Calculated properties

formula & space group & case & theory & remark & result & observed \\
\hline
PtPdGeSi & Pm, no. 6 & - & PET-OMat-S (machine-learned potential) & - & bulk elastic modulus 144 GPa & - \\
WMoO6 & Imma & +5.4% shear strain between [010] and [001] & PBE0@PBE & - & calculated E$_g$ 2.39 eV & - \\
chalcopyrite magnesium silicon diphosphide & - & +1.6% uniaxial strain along [001] & HSE06@PBE & - & calculated minimum direct energy gap 2.035 eV & unstrained MgSiP2 (chalcopyrite, I-42d): band gap 2.03 eV (298 K, pseudodirect, E perpendicular to c, photoconductivity) \\
cubic strontium titanium trioxide & - & - & r²SCAN & - & calculated E$_g$ 2.26 eV & band gap 3.2 eV (cubic perovskite) \\
GeSi$_2$N$_4$ & P2$_1$/m, no. 11 & +1.6% uniaxial strain along [010] & GGA-PBEsol & - & calculated minimum direct energy gap 3.717 eV & - \\
LaPd$_2$Ge$_2$ & I4/mmm, no. 139 & - & r²SCAN & - & E$_{form}$ -0.90 eV atom⁻¹ & - \\
ordered Hg$_{0.5}$Cd$_{0.5}$S$_{0.75}$Se$_{0.25}$ & P3m1, no. 156 & -1.5% biaxial strain in the (11-20) plane, other dimensions held & r²SCAN & - & avg. NN distance r$_{NN}$ 2.548 Å; smallest first-neighbour distance of sulfur 2.534 Å; longest S–neighbour distance in the first coordination sphere 2.558 Å & - \\
Hf$_2$Cd & I4/mmm, no. 139 & - & rVV10 & - & volume per atom 22.0 Å3/atom & - \\
AgNaO & P4/mmm, no. 123 & at 2.5 GPa & GGA-PBE & - & volume per atom 15.5 Å3/atom & AgNaO (I-4m2) at ambient pressure: volume 17.37 Å³/atom (diffraction) \\
ordered Sn$_{0.5}$Si$_{0.5}$O$_2$ & C2, no. 5 & -1% uniaxial strain along [001] & GGA-PBE & - & a-axis lattice constant 5.302 Å; b lattice parameter 9.445 Å; c lattice constant 8.906 Å; theoretical density 3.139 g/cc; avg. NN distance r$_{NN}$ 1.708 Å; smallest first-neighbour distance of silicon 1.622 Å & - \\
BaAl$_2$TiO$_6$ & R32, no. 155 & - & GGA-PBEsol & - & volume per atom 10.7 Å3/atom & - \\
ZnO (zinc monoxide) & - & sheet, +3% biaxial strain in its plane & MACE-MPA-0 (machine-learned potential) & - & ΔE vs. the undeformed cell 32.70 meV per atom; mean normal membrane stress (tension positive) 3.889 N/m & - \\
ordered Nb$_{0.5}$Ta$_{0.5}$W & P2/m, no. 10 & - & r²SCAN & - & calculated E$_g$ 0.00 eV & - \\
greenockite (cadmium monosulfide) & - & - & GGA-PBE & without LO-TO splitting & maximum zone-center phonon frequency (no LO-TO splitting) 282 cm⁻¹ & CdS (F-43m): highest zone-centre phonon 246 cm⁻¹ (film, 4.1 nm, 100 K, in situ resonant Raman) \\
CeHf$_3$Si$_4$ & Pm, no. 6 & -0.5% uniaxial strain along [100] & r²SCAN & - & a-axis lattice constant 5.339 Å; b lattice parameter 3.810 Å; c lattice constant 7.204 Å; theoretical density 8.931 g/cc; avg. NN distance r$_{NN}$ 2.612 Å; smallest first-neighbour distance of cerium 2.821 Å & - \\
TiMoRu6 & P-6m2 & - & MACE-MPA-0 (machine-learned potential) & - & C44 97.37 GPa & - \\